With PET-OMAD-S (machine-learned potential), we obtain for monoclinic CuRu₃Ti₄ (space group C2/m, monoclinic) a transverse speed of sound in a polycrystal of 3.026 km/s and an elastic Debye temperature of 417.7 K.
Calculations on tetragonal CoPt₇ (space group I4/mmm, tetragonal) with PBEsol (remark: not the ground state) yield a transverse speed of sound in a polycrystal of 2.060 km/s and an elastic Debye temperature of 282.5 K.
Calculations on triclinic Al₂Li₂SeS₃ (space group P1, triclinic) (P1 order with 58% unlike pairs) with PET-OMAD-S (machine-learned potential) yield a transverse speed of sound in a polycrystal of 2.822 km/s and an elastic Debye temperature of 345.4 K.
Calculations on zinc-blende cadmium selenide with rev-vdW-DF2 yield a transverse speed of sound in a polycrystal of 1.587 km/s and an elastic Debye temperature of 173.2 K. In the lab, CdSe (P63mc) shows a Debye temperature of 181 K. In the lab, CdSe (hexagonal, class 6mm, P63mc) shows a transverse speed of sound of 1540 m/s (piezoelectrically stiffened shear mode v4D).
With PBEsol, we obtain for AuSnSb (space group P3m1) a transverse speed of sound in a polycrystal of 1.276 km/s and an elastic Debye temperature of 147.8 K.
Calculations on tetragonal RhRuZrMg (space group P4̄2m, tetragonal) with PBEsol yield a transverse speed of sound in a polycrystal of 2.969 km/s and an elastic Debye temperature of 393.7 K.
Calculations on FePt3Cd2 (space group P4/mmm) with HSE06 yield a transverse speed of sound in a polycrystal of 1.943 km/s and an elastic Debye temperature of 257.2 K.
With r²SCAN, we obtain for PtHgF6 (space group R-3) (remark: doubtful: two programs disagree under PBEsol) a transverse speed of sound in a polycrystal of 1.226 km/s and an elastic Debye temperature of 170.2 K.
With r²SCAN, we obtain for monoclinic IrPTe (space group P2₁/c, monoclinic) a transverse speed of sound in a polycrystal of 3.121 km/s and an elastic Debye temperature of 383.9 K.
With r²SCAN, we obtain for tetragonal Ni₄Fe₃Si (space group I4/mmm, tetragonal) a transverse speed of sound in a polycrystal of 3.072 km/s and an elastic Debye temperature of 458.8 K.
With PBEsol, we obtain for GaN (space group P42/mnm) a transverse speed of sound in a polycrystal of 3.889 km/s and an elastic Debye temperature of 565.5 K. Measurements on GaN (P63mc) find a transverse speed of sound of 4.444 km/s (single crystal, average of measured single-crystal elastic constants). Measurements on GaN (wurtzite, P63mc) find a Debye temperature of 600 K.
With PET-MAD-S 1.6 (machine-learned potential), we obtain for hexagonal GaZn₄Pt₂Si (space group P6̄, hexagonal) a transverse speed of sound in a polycrystal of 2.166 km/s and an elastic Debye temperature of 291.4 K.
Calculations on monoclinic vanadyl phosphate (space group C2/c, monoclinic) with HSE06 yield a transverse speed of sound in a polycrystal of 4.362 km/s and an elastic Debye temperature of 640.5 K.
Calculations on triclinic ZnCaBaSe₃ (space group P1, triclinic) (P1 order with 67% unlike pairs) with MACE-MPA-0 (machine-learned potential) yield a transverse speed of sound in a polycrystal of 1.744 km/s and an elastic Debye temperature of 187.5 K.
With PET-MAD-S 1.6 (machine-learned potential), we obtain for orthorhombic HgCu₂SiSe₂Te₂ (space group Ama2, orthorhombic) a transverse speed of sound in a polycrystal of 1.846 km/s and an elastic Debye temperature of 209.8 K.
Calculations on tetragonal iron(II) oxide (space group I4/mmm, tetragonal) with PBEsol (remark: not the ground state) yield a transverse speed of sound in a polycrystal of 2.497 km/s and an elastic Debye temperature of 394.8 K. As measured, FeO (phase not stated) has a Debye temperature of 360 K (calorimetric, from heat capacity near 40 K, apparently counted per formula unit rather than per atom). As measured, FeO (rock salt, Fm-3m) has a transverse speed of sound of 3.06 km/s (polycrystal).
With PBEsol, we obtain for triclinic ZnAg₂Br₂I₂ (space group P1, triclinic) a transverse speed of sound in a polycrystal of 1.126 km/s and an elastic Debye temperature of 119.3 K.
With PET-MAD-S 1.6 (machine-learned potential), we obtain for orthorhombic GaAlCa₂N₂ (space group Ima2, orthorhombic) a transverse speed of sound in a polycrystal of 3.816 km/s and an elastic Debye temperature of 500.4 K.
With MACE-MPA-0 (machine-learned potential), we obtain for monoclinic Co₄V₃TaGe₄ (space group Cc, monoclinic) a transverse speed of sound in a polycrystal of 2.792 km/s and an elastic Debye temperature of 394.3 K.
With PBEsol, we obtain for orthorhombic Zn₅MgS₆ (space group C222, orthorhombic) a transverse speed of sound in a polycrystal of 2.818 km/s and an elastic Debye temperature of 347.7 K.
With PBEsol, we obtain for orthorhombic B₄NP₂As (space group Pmm2, orthorhombic) a transverse speed of sound in a polycrystal of 6.164 km/s and an elastic Debye temperature of 923.7 K.
Calculations on tetragonal Mn₂GeSe₄ (space group I4̄2m, tetragonal) with r²SCAN (remark: doubtful: it relaxed to a cell whose proportions differ from the given one's by over 8%) yield a transverse speed of sound in a polycrystal of 1.729 km/s and an elastic Debye temperature of 193.5 K.
With PBEsol, we obtain for orthorhombic Ag₃ClI₂ (space group Imm2, orthorhombic) a transverse speed of sound in a polycrystal of 0.956 km/s and an elastic Debye temperature of 103.2 K.
Calculations on orthorhombic Al₂InAs₃ (space group Imm2, orthorhombic) with LDA yield a transverse speed of sound in a polycrystal of 2.864 km/s and an elastic Debye temperature of 329.5 K.
With r²SCAN, we obtain for monoclinic HgPb₂S₂Te (space group Cm, monoclinic) a transverse speed of sound in a polycrystal of 1.309 km/s and an elastic Debye temperature of 139.6 K.
Calculations on monoclinic AgLa₃O₆ (space group P2/m, monoclinic) with PBEsol yield a transverse speed of sound in a polycrystal of 2.619 km/s and an elastic Debye temperature of 354.0 K.
With HSE06, we obtain for orthorhombic LuCaSi₂ (space group Amm2, orthorhombic) a transverse speed of sound in a polycrystal of 3.313 km/s and an elastic Debye temperature of 390.6 K.
With HSE06, we obtain for fcc zirconium a transverse speed of sound in a polycrystal of 2.535 km/s and an elastic Debye temperature of 294.8 K. As measured, Zr (hexagonal, P63/mmc) has a transverse speed of sound of 2250 m/s, or 2.25 km/s (298 K). As measured, Zr (phase not stated) has a Debye temperature of 290 K (calorimetric, from low-temperature specific heat, critically selected value).
Calculations on orthorhombic MgSrBaS₂I₂ (space group Cmmm, orthorhombic) with PET-OMat-S (machine-learned potential) yield a transverse speed of sound in a polycrystal of 1.860 km/s and an elastic Debye temperature of 195.9 K.
With PET-OMat-S (machine-learned potential), we obtain for rhombohedral Al₄PtCo₂ (space group R3m, rhombohedral) (R3m order with 75% unlike pairs) a transverse speed of sound in a polycrystal of 3.384 km/s and an elastic Debye temperature of 466.4 K.
Calculations on orthorhombic Ti₂TaC (space group Cmmm, orthorhombic) with PBEsol yield a transverse speed of sound in a polycrystal of 2.704 km/s and an elastic Debye temperature of 374.0 K.
With PBEsol, we obtain for YFe2NiGa4 (space group R-3m) a transverse speed of sound in a polycrystal of 2.851 km/s and an elastic Debye temperature of 387.0 K.